Calculated properties

Q: What does MACE-MPA-0 (machine-learned potential) give for FePtPd2Ni2 (C2) (remark: without LO-TO splitting)?
A: The highest-frequency Γ mode without LO–TO splitting is 241 1/cm.

Task: estimate the PET-OMat-S (machine-learned potential) result for In4Al4As3PBi4 (Imm2).
Answer: shear modulus (VRH average) 20.22 GPa, Hill Young's modulus EH 52.57 GPa, maximum phonon frequency at Γ (simulation cell) 326.4 1/cm and excess enthalpy over a mechanical mixture of Pmm2 InAlAsBi and Pmm2 InAlPBi 1.057 meV/atom

Q: What does HSE06@PBE give for a (100) slab of monoclinic GaAlO3 (slab thickness = 5.9 Å)?
A: The computed minimum direct energy gap is 4.704 eV.
Experiment gives GaAlO3 (alloy, R-3c) a band gap of 6.45 eV (film, XPS energy-loss onset).

Task: estimate the LDA result for SnSi2Ge3 (P3m1).
Answer: incompressibility 73 GPa

Task: estimate the PET-OMAD-S (machine-learned potential) result for Ge3Sn3N8 (R-3m).
Answer: incompressibility 201 GPa

Task: estimate the BLYP result for a bismuth-on-vanadium substitution (Bi_V) in divanadium hydride (C2/m) (1-in-24 replacement).
Answer: DOS within ~0.4 eV of EF 0.666 states/eV per atom

Task: estimate the PBE result for the (110) surface of fcc Ir (Fm-3m) (5.5 Å film).
Answer: surface formation energy 2.9 J/m2

Task: estimate the PBE0@PBE result for a (110) slab of cubic tricesium hexafluoroaluminate (slab thickness = 13.0 Å).
Answer: computed minimum direct energy gap 7.690 eV

Q: What does PBEsol give for a (11-20) slab of WC-type molybdenum monocarbide (slab thickness = 8.7 Å)?
A: The DOS within ~0.2 eV of EF is 0.466 states/eV per atom.

Task: estimate the r2SCAN result for a gold-on-magnesium substitution (Au_Mg) (site 2 of 2) in Mg2Zn3O5 (Cm) (dopant: Au, 25%).
Answer: total spin moment per cell 0.974 μ_B and max. atomic spin moment ms 0.370 μ_B

Task: estimate the r2SCAN result for LiAgCl2 (C2/m).
Answer: computed largest spacing between adjacent energy levels near the Fermi level 2.586 eV and computed energy of the lowest unoccupied state relative to the highest occupied state 2.586 eV

Q: What does PBE give for a (111) slab of fcc palladium (slab thickness = 11.4 Å)?
A: The DOS within ~0.2 eV of EF is 2.335 states/eV per atom.

Q: What does RPBE give for a (100) film of IrCo2Ni (about 10 Å thick ({100} on the underlying tetragonal axes), with Al for the outermost Co)?
A: The total magnetic moment per atom is 0.8 μB/atom.

Task: estimate the SevenNet-0+D3(BJ) (machine-learned potential) result for the (100) surface of Ca4AsSbO (I4mm) (6.8 Å film).
Answer: surface formation energy 0.9 J/m2

Q: What does PBE give for La2SSe2 (P-6m2)?
A: The softest optical mode frequency at q = 0 (negative if unstable) is -54.76 1/cm and the ε∞ (isotropic average) is 5.929.

Q: What does PBE give for a (11-20) slab of Sn3Ge2Si (P3m1) (4.3-Å-thick slab passivated with hydrogen)?
A: The surface energy γ relative to the bulk crystal and gas-phase H2 is 0.274 J/m2.